ordered Sn0.5Si0.5 (Pmma, no. 51), (100) slab, slab thickness 8.6 Å, H-passivated by LDA → calculated band gap 0.00 eV
Li3Tl2KI3Br3 (Cm, no. 8) by rev-vdW-DF2 → calculated band gap 2.54 eV
GaInO3 (R-3, no. 148), (0001) slab, 18.6 Å thin film by HSE06@PBE → calculated band gap 3.47 eV; vs measured: bulk GaInO3 (β-Ga2O3 type, C2/m): band gap = 3.3 eV (approximate)
Sn4Cu (Ccce, no. 68) by rev-vdW-DF2 → calculated band gap 0.00 eV
Mo3Se2S4, isolated sheet by HSE03 → calculated band gap 1.89 eV
InSc2AlO6 (R3) by PBE0 → calculated band gap 6.23 eV
In2SiGeO7 (Imma, no. 74) by LDA → calculated band gap 1.16 eV
NbTaN (P3m1, no. 156) by BLYP → calculated band gap 0.00 eV
Sr3AsBr3 (Pm-3m, no. 221) by r²SCAN → calculated band gap 1.86 eV
WSeTe (P-3m1, no. 164), isolated sheet, layer count 2 by LDA → calculated band gap 0.76 eV
Janus SnSSe, isolated sheet, layer count 4 by HSE06@PBE → calculated band gap 1.07 eV; vs measured: SnSSe (alloy, P-3m1): band gap = 1.59 eV (nanostructure, diffuse reflectance)
NbTiSi2 (Cmmm, no. 65), (010) slab, 9.0 Å thin film by LDA → calculated band gap 0.00 eV